Calculated properties

DFT-PBEsol run on ScInGa2O6 (P-3m1), -1% biaxial strain in the (10-10) plane finished: atomic volume = 11 A^3/atom
DFT-PBEsol run on Suzuki-type Li6CoCl8 finished: atomic volume = 17 A^3/atom; vs lab value: volume = 17.99 Å³/atom (diffraction)
DFT-PBEsol run on Hf2V3N5 (R-3m) finished: atomic volume = 10 A^3/atom
DFT-PBE run on CsCl-type ScAl finished: atomic volume = 19 A^3/atom